## AgIn5 in I4/mcm, No. 140, pressurized to 1 GPa
SevenNet-l3i5 (machine-learned potential) results
mean atomic volume: 25 A^3/atom

## TiMoCo6 in P4/mmm, No. 123, P4/mmm-ordered, unlike-pair fraction 33%
DFT-r2SCAN results
mean atomic volume: 11 A^3/atom

## Ba3ZrTi2O9 in Pmm2, +3% biaxial strain in the (010) plane
DFT-PBEsol results
mean atomic volume: 14 A^3/atom

## TaMoN2 in P-3m1
DFT-r2SCAN results
mean atomic volume: 10 A^3/atom

## C15 HfW2
r2SCAN-L results
mean atomic volume: 18 A^3/atom
experiment: volume 18.08 Å³/atom (diffraction)

## zeta-Ta4C3 in R-3m, No. 166
DFT-r2SCAN results
mean atomic volume: 12 A^3/atom

## MgZn2Cl6 in C2/m
rVV10 results
mean atomic volume: 22 A^3/atom

## Sn2Pb7Si in Cm, No. 8
DFT-PBEsol results
mean atomic volume: 37 A^3/atom

## Rh4Cu2In2BC in I4/mmm
DFT-PBEsol results
mean atomic volume: 13 A^3/atom

## RbAlSe2O8 in P-3m1, No. 164, pressurized to 12 GPa
DFT-r2SCAN results
mean atomic volume: 13 A^3/atom

## Co3Ge in Cmcm, No. 63, ferromagnetic (001) planes stacked antiferromagnetically
SOGGA11 results
mean atomic volume: 12 A^3/atom

## Co2NiIn3 in P4/mmm, No. 123
DFT-PBEsol results
mean atomic volume: 15 A^3/atom